Calculated properties

| Formula | Symmetry | System | experimental value | Method | Volume [Å³ per atom] |
|---|---|---|---|---|---|
| α-quartz GeO2 | P3121 | - | volume = 13.54 Å³/atom (298 K, diffraction) | SevenNet-0 (machine-learned potential) | 14 |
| tetragonal Ce3 O8 Ti1 | P4/mmm, #123 | - | - | MACE-MPA-0 (machine-learned potential) | 13 |
| face-centered cubic copper | - | -1.5% biaxial strain in the (110) plane | unstrained Cu (Fm-3m): volume = 11.81 Å³/atom (diffraction) | EAM (force field) | 12 |
| tetragonal Cl5 K1 Sn2 | I4/mcm, #140 | at 4 GPa | - | r²SCAN | 24 |